Computed values

## Ti$_3$TaSi$_8$ (C222)
SCAN results
remark: doubtful: it includes the strain energy of another functional's geometry
formation energy from the elements: -0.50 eV per atom

## ordered Al$_{0.75}$Ga$_{0.25}$P$_{0.5}$Sb$_{0.5}$ (Pm)
hybrid DFT (HSE06) results
ΔH$_{mix}$ relative to Al$_2$PSb (Pmc21) and Ga$_2$PSb (Pmc21): 0.324 meV per atom

## 27R-SiC, under uniaxial strain of +2% in the [0001] direction
DFT-PBEsol results
volume: 10.5 Å³/atom
observed: unstrained SiC (27-layer polytype, R3m): volume 10.34 Å³/atom (diffraction)

## SrLi$_2$I$_4$ (C2/m)
hybrid DFT (HSE06) results
lowest zone-center optical phonon frequency (negative if imaginary): 28.22 1/cm

## α-GaAgO$_2$
PBEsol+D3(BJ) results
computed lowest direct bandgap: 1.846 eV
observed: GaAgO2 (Pna21): band gap 2.2 eV (powder)

## ordered TlGaSe$_{1.5}$Te$_{0.5}$ (R3m), (0001) in-plane biaxial strain of +2.4%
BEEF-vdW results
strain energy: 6.390 meV per atom
mean in-plane normal stress in the tension-positive convention: 1.278 GPa

## Al$_2$CuTi$_3$ (Pm)
DFT (r2SCAN) results
ρ(300 K): 76.1 μΩ-cm

## Rb2SnH6 (Fm-3m)
PET-OMat-S (machine-learned potential) results
bulk modulus B$_0$: 12 GPa

## ordered GaP$_{0.5}$As$_{0.25}$Sb$_{0.25}$ (P3m1)
PET-OMat-S (machine-learned potential) results
remark: without LO-TO splitting
maximum zone-center phonon frequency (no LO-TO splitting): 342 1/cm

## SnMgCu$_2$SSe$_3$ (Cm)
DFT (r2SCAN) results
volume: 23.1 Å³/atom

## ordered Mg$_{0.75}$Zn$_{0.25}$ZrBi (I4mm)
DFT-PBEsol results
density of states within about 0.4 eV of the Fermi energy: 0.431 states/eV per atom

## Zr3SSe5 (P3m1), +2% biaxial strain in the (0001) plane
DFT (LDA) results
remark: doubtful: the gap is so narrow that the bands may be crossed or inverted
computed energy band gap: 0.06 eV